## ordered Sc$_{0.75}$In$_{0.25}$N [Pm-3m]
MS2 results
bulk modulus K: 208 GPa

## OsBe$_{3}$Mn$_{4}$Ti$_{8}$ [Pm-3m]
PBE results
bulk modulus K: 165 GPa

## ZrPtGe2 [Pmn21]
PET-OMAD-S (machine-learned potential) results
bulk modulus K: 122 GPa

## TiHfC [Cmmm]
PET-OMat-S (machine-learned potential) results
bulk modulus K: 172 GPa

## ordered In$_{1.5}$Ga$_{0.5}$S$_{3}$ [R3]
PET-OMat-S (machine-learned potential) results
bulk modulus K: 72 GPa

## Te5Se3 [I4/mmm]
PET-OMAD-S (machine-learned potential) results
bulk modulus K: 63 GPa

## Mo6C5 [C2/m]
PET-OMAD-S (machine-learned potential) results
bulk modulus K: 313 GPa

## WTa$_{3}$C$_{4}$ [Pm-3m]
PBEsol results
bulk modulus K: 356 GPa

## Nb$_{2}$Y$_{5}$LaO$_{14}$ [C2/m]
SevenNet-0 (machine-learned potential) results
bulk modulus K: 131 GPa

## ordered Cs$_{0.5}$Rb$_{0.5}$GeCl$_{3}$ [Pm]
PET-OMat-S (machine-learned potential) results
bulk modulus K: 6 GPa

## Al2TaNbO8 [P2]
MACE-MPA-0 (machine-learned potential) results
bulk modulus K: 193 GPa

## Ga$_{5}$InTe$_{5}$Se [Cm]
MACE-MPA-0+D3(BJ) (machine-learned potential) results
bulk modulus K: 28 GPa

## CdTe
LDA results
bulk modulus K: 47 GPa
experiment: bulk modulus 42.4 GPa

## InAgYNa [P4mm]
PET-OMat-S (machine-learned potential) results
bulk modulus K: 19 GPa

## GeSi2C2Sn [P3m1]
PBE results
bulk modulus K: 107 GPa

## NbTaN [P31m]
PBEsol results
bulk modulus K: 291 GPa

## Ni$_{3}$Co$_{3}$Pt$_{2}$ [C2/m]
EAM (force field) results
bulk modulus K: 198 GPa

## PdCoFe [I4mm]
PET-OMat-S (machine-learned potential) results
remark: doubtful: it relaxed to a cell whose proportions differ from the given one's by over 8%
bulk modulus K: 170 GPa

## SnSi$_{4}$C$_{3}$Ge$_{2}$ [P3m1]
PET-OMAD-S (machine-learned potential) results
bulk modulus K: 118 GPa

## NiPdGeSi [Pmn2$_{1}$]
PBE results
bulk modulus K: 139 GPa

## SnZnAs$_{2}$ [P3m1]
LDA results
bulk modulus K: 63 GPa

## ordered CoAs$_{0.5}$Sb$_{0.5}$ [Cm]
SevenNet-0 (machine-learned potential) results
bulk modulus K: 135 GPa

## SnCs$_{2}$Br$_{3}$Cl$_{3}$ [Fmm2]
PBEsol results
bulk modulus K: 11 GPa

## Rb2AgInBr6 [Fm-3m]
MACE-MPA-0 (machine-learned potential) results
remark: doubtful: the cell is unstable against strain in DFT
bulk modulus K: 21 GPa

## SnGeSi4O12 [C2]
MACE-MPA-0 (machine-learned potential) results
bulk modulus K: 36 GPa

## Sn$_{2}$PbAu$_{2}$Mg [R3m]
PET-MAD-S 1.6 (machine-learned potential) results
bulk modulus K: 64 GPa

## PtRbCsCl$_{6}$ [F-43m]
MACE-MPA-0 (machine-learned potential) results
bulk modulus K: 9 GPa

## In6Se5S [Cm]
MACE-MPA-0+D3(BJ) (machine-learned potential) results
bulk modulus K: 27 GPa

## InBNSb [P3m1]
rev-vdW-DF2 results
bulk modulus K: 83 GPa

## SnGeO4 [Cmmm]
MACE-MPA-0 (machine-learned potential) results
bulk modulus K: 190 GPa

## In2Ga3As4Sb [Cm]
PET-OMat-S (machine-learned potential) results
bulk modulus K: 51 GPa

## ordered BeSi$_{0.25}$Ge$_{0.75}$AsP [Cm]
SevenNet-0 (machine-learned potential) results
bulk modulus K: 68 GPa